Simulation summary

| Compound | Symmetry | System | Functional | Remark | Result | experiment |
|---|---|---|---|---|---|---|
| Cu2SnSeS2 | Cmc21 | - | r2SCAN | - | formation energy -0.39 eV/atom | - |
| Zn2Ti3O8 | P63mc | - | r2SCAN | - | density 4.72 g/cm³; energy above competing phases 42 meV/atom; cohesive energy 5.84 eV/atom | ZnTi1.5O4 (alloy, spinel, Fd-3m): density 4.52 g/cm³ (X-ray density) |
| CuGa5S8 | P-42m | - | r²SCAN+rVV10 | - | magnetic moment 0.00 μB/atom | - |
| CaMg7Ni2O10 | C2/m | - | r²SCAN+U+rVV10 | - | computed band gap 3.87 eV | - |
| Mn2TiTe4 | Pnma | - | r2SCAN | - | shear modulus 25 GPa; Young's modulus 62 GPa | - |
| ScZr2Rh2 | I4/mmm | - | a learned potential, on slabs that it relaxed and DFT didn't | - | mean surface energy of the equilibrium shape, from slabs that a learned potential relaxed and DFT didn't 2.08 J/m²; share of the equilibrium shape on its main form of face, from slabs that a learned potential relaxed and DFT didn't 30 %; flatness of the equilibrium shape, from slabs that a learned potential relaxed and DFT didn't 1.02; elongation of the equilibrium shape, from slabs that a learned potential relaxed and DFT didn't 1; sphericity of the equilibrium shape, from slabs that a learned potential relaxed and DFT didn't 0.96 | - |
| Y3TaO7 | Cmcm | - | r2SCAN | - | shear modulus 97 GPa; Young's modulus 245 GPa | - |
| (001) Zr2NbCN2 surface | I4/mmm | - | r2SCAN | - | work function 2.31 eV | - |
| magnesium gallate | P4122 | - | r²SCANh | - | volume 10.0 Å³/atom | - |
| La2Ti3O9 | Imma | - | r2SCAN | - | magnetic moment 0.00 μB/atom | - |
| hafnium pyroarsenate | P21 | - | an optimally tuned hybrid (PBE-based) | - | tuned share of exact exchange at short range 30.8 %; spread of the Wannier function that it's tuned on 0.90 Å² | - |
| Hf2ZrC2N | P4/nmm | - | PBEsol | - | magnetic moment 0.00 μB/atom | - |
| Y3Pd20Ge6 | Fm-3m | face: (3 1 0) | r2SCAN | - | mean surface energy of the equilibrium shape 1.26 J/m²; flatness of the equilibrium shape 1; elongation of the equilibrium shape 1; sphericity of the equilibrium shape 0.92; formation energy of a 5 nm particle -0.509 eV per atom | - |
| (001) CaCdHfS4 surface | P4122 | - | r2SCAN | - | surface energy 0.58 J/m2 | - |
| CuZnScO3 | R3m | - | r2SCAN | - | magnetic moment 0.00 μB/atom | - |
| (111) Cu12Ga3Al surface | Im-3m | - | RPBE | on (111), next to Cu | barrier to splitting gaseous H2 in RPBE 0.97 eV; transition-state energy for splitting H2 in RPBE 0.97 eV | - |
| Li3Ca3RhPd2 | P-62m | interstitial H | BEEF-vdW | - | binding energy of one added H atom 0.50 eV; volume that one added H atom takes up 3.5 Å³; change of the cell's net moment with one H atom added 0.00 μB | - |
| calcite-type InBO3 | R-3c | - | HSE06 | - | volume 10.5 Å³/atom | volume 10.36 Å³/atom (296 K, diffraction) |
| LiZr2O2N | P-3m1 | - | r2SCAN | - | magnetic moment 0.00 μB/atom | - |
| WSi | P213 | - | r2SCAN | - | formation energy -0.16 eV/atom | - |
| LiGdMg2Mo6O16 | P3m1 | - | r²SCAN+U | - | density 5.32 g/cm³; energy above competing phases 89 meV/atom | - |
| Mg23SnMo8N32 | Cm | - | r²SCANh | - | volume 12.9 Å³/atom | - |
| La2ScZr4S10 | C2/m | - | r2SCAN | - | density 4.61 g/cm³; energy above competing phases 60 meV/atom; cohesive energy 5.84 eV/atom; states at Fermi level 0.28 per eV per atom | - |
| Ba2ScWO6 | Fm-3m | - | r2SCAN | - | shear modulus 93 GPa; Young's modulus 234 GPa | - |